DFT results

When cubic NaTlCl3 [Fm-3m] is calculated with MACE-MPA-0 (machine-learned potential) (remark: without LO-TO splitting), the maximum zone-center phonon frequency (no LO-TO splitting) is 235 cm⁻¹.
When tetragonal Mg4NPCl2 [I-4m2] is calculated with PET-OMAD-S (machine-learned potential) (remark: without LO-TO splitting), the maximum zone-center phonon frequency (no LO-TO splitting) is 618 cm⁻¹.
When La2SSe2 [P-6m2] (+1.2% biaxial strain in the (10-10) plane) is calculated with PET-MAD-S 1.6+D3(BJ) (machine-learned potential) (remark: without LO-TO splitting), the maximum zone-center phonon frequency (no LO-TO splitting) is 321 cm⁻¹.
We ran DFT (PBE) on rhombohedral Cu3TeS3Cl [R3m] (biaxially strained by +0.8% in the (0001) plane) (remark: without LO-TO splitting) and found that its maximum zone-center phonon frequency (no LO-TO splitting) is 327 cm⁻¹. Measurements on unstrained Cu3TeS3Cl (R3m) find a highest zone-centre phonon of 359 cm⁻¹ (powder, Raman).
We ran rigid-ion Morse (force field) on trigonal ordered Mg0.5Zn0.5O [P3m1] (biaxially strained by +0.5% in the (0001) plane) (remark: without LO-TO splitting) and found that its maximum zone-center phonon frequency (no LO-TO splitting) is 633 cm⁻¹.
When monoclinic Al2PCl2Br [P2/m] (shear strain of +4.5% between the [001] and [010] directions) is calculated with PBE+D3(BJ) (remark: without LO-TO splitting), the maximum zone-center phonon frequency (no LO-TO splitting) is 540 cm⁻¹.
When Pb2TiSnO6 [P4/mmm] is calculated with SevenNet-l3i5+D3(BJ) (machine-learned potential) (remark: without LO-TO splitting), the maximum zone-center phonon frequency (no LO-TO splitting) is 733 cm⁻¹.
We ran MACE-MPA-0 (machine-learned potential) on NaLaSn2O6 [I-42m] (remark: without LO-TO splitting) and found that its maximum zone-center phonon frequency (no LO-TO splitting) is 717 cm⁻¹.
When tetragonal ordered HgSe0.5S0.5 [P-4m2] is calculated with DFT (PBE) (remark: without LO-TO splitting), the maximum zone-center phonon frequency (no LO-TO splitting) is 210 cm⁻¹.
We ran MACE-MPA-0 (machine-learned potential) on orthorhombic TiMo [Cmmm] (under uniaxial strain of +3% in the [001] direction, other dimensions fixed) (remark: without LO-TO splitting) and found that its maximum zone-center phonon frequency (no LO-TO splitting) is 202 cm⁻¹.
We ran MACE-MPA-0 (machine-learned potential) on NaCl-type vanadium monohydride (remark: without LO-TO splitting) and found that its maximum zone-center phonon frequency (no LO-TO splitting) is 953 cm⁻¹.
We ran DFT (PBEsol) on half-Heusler ScPdSb (biaxially strained by +2.25% in the (110) plane) (remark: without LO-TO splitting) and found that its maximum zone-center phonon frequency (no LO-TO splitting) is 214 cm⁻¹.
When CdZnS2 [P-4m2] (at 4.5 GPa) is calculated with r2SCAN meta-GGA (remark: without LO-TO splitting), the maximum zone-center phonon frequency (no LO-TO splitting) is 333 cm⁻¹.
When tetragonal Th2Sn [I4/mcm] is calculated with PET-MAD-S 1.6 (machine-learned potential) (remark: without LO-TO splitting), the maximum zone-center phonon frequency (no LO-TO splitting) is 156 cm⁻¹.
We ran SevenNet-l3i5 (machine-learned potential) on a two-dimensional (2D) nanosheet of InSbSe3 (remark: without LO-TO splitting) and found that its maximum zone-center phonon frequency (no LO-TO splitting) is 206 cm⁻¹.
We ran MACE-MPA-0 (machine-learned potential) on orthorhombic TaMoO4 [Cmmm] (remark: without LO-TO splitting) and found that its maximum zone-center phonon frequency (no LO-TO splitting) is 777 cm⁻¹.
When Pb2SnSeTe2 [Cm] is calculated with MACE-MPA-0 (machine-learned potential) (remark: without LO-TO splitting), the maximum zone-center phonon frequency (no LO-TO splitting) is 143 cm⁻¹.
When cubic AuAgSc2 [Fm-3m] is calculated with DFT (PBEsol) (remark: without LO-TO splitting), the maximum zone-center phonon frequency (no LO-TO splitting) is 217 cm⁻¹.
We ran DFT (PBE) on cubic perovskite CsHgF3 [Pm-3m] (remark: without LO-TO splitting) and found that its maximum zone-center phonon frequency (no LO-TO splitting) is 320 cm⁻¹.
When stannite-type copper cadmium tin sulfide is calculated with r2SCAN meta-GGA (remark: without LO-TO splitting), the maximum zone-center phonon frequency (no LO-TO splitting) is 346 cm⁻¹.
When tetragonal BaSr2Zr3O9 [P4/mmm] is calculated with MACE-MPA-0 (machine-learned potential) (remark: without LO-TO splitting), the maximum zone-center phonon frequency (no LO-TO splitting) is 792 cm⁻¹.
We ran MACE-MPA-0 (machine-learned potential) on cubic La3YN [Pm-3m] (remark: without LO-TO splitting) and found that its maximum zone-center phonon frequency (no LO-TO splitting) is 142 cm⁻¹.
We ran SevenNet-0 (machine-learned potential) on ThNi2 [Fd-3m] (remark: without LO-TO splitting) and found that its maximum zone-center phonon frequency (no LO-TO splitting) is 203 cm⁻¹.
When hexagonal ordered GaTe0.5Se0.5 [P63mc] is calculated with PBE+D3(BJ) (remark: without LO-TO splitting), the maximum zone-center phonon frequency (no LO-TO splitting) is 288 cm⁻¹.
When hexagonal NbWS4 [P-6m2] (biaxially strained by +0.5% in the (0001) plane) is calculated with PBE+D3(BJ) (remark: without LO-TO splitting), the maximum zone-center phonon frequency (no LO-TO splitting) is 415 cm⁻¹.
When orthorhombic MgW [Cmmm] (biaxially strained by -0.75% in the (001) plane) is calculated with DFT (PBEsol) (remark: without LO-TO splitting), the maximum zone-center phonon frequency (no LO-TO splitting) is 293 cm⁻¹.
When monoclinic La2NiAlO6 [C2/m] is calculated with MACE-MPA-0 (machine-learned potential) (remark: without LO-TO splitting), the maximum zone-center phonon frequency (no LO-TO splitting) is 564 cm⁻¹.
We ran MACE-MPA-0 (machine-learned potential) on tetragonal NaLaHf2O6 [I-42m] (remark: without LO-TO splitting) and found that its maximum zone-center phonon frequency (no LO-TO splitting) is 781 cm⁻¹.
We ran PET-OMat-S (machine-learned potential) on rhombohedral TaVB2 [R-3m] (remark: without LO-TO splitting) and found that its maximum zone-center phonon frequency (no LO-TO splitting) is 675 cm⁻¹.
When AuCu3-type YIn3 [Pm-3m] is calculated with vdW-DF-cx (remark: without LO-TO splitting), the maximum zone-center phonon frequency (no LO-TO splitting) is 168 cm⁻¹.
We ran DFT (PBE) on θ-Al2O3 [C2/m] (+0.5% uniaxial strain along [010]) (remark: without LO-TO splitting) and found that its maximum zone-center phonon frequency (no LO-TO splitting) is 801 cm⁻¹. Measurements on unstrained Al2O3 (corundum, R-3c) find a highest zone-centre phonon of 751 cm⁻¹ (ceramic, Raman backscattering).
When tetragonal ScTaO4 (scandium tantalate) [P-4m2] is calculated with SevenNet-l3i5 (machine-learned potential) (remark: without LO-TO splitting), the maximum zone-center phonon frequency (no LO-TO splitting) is 672 cm⁻¹.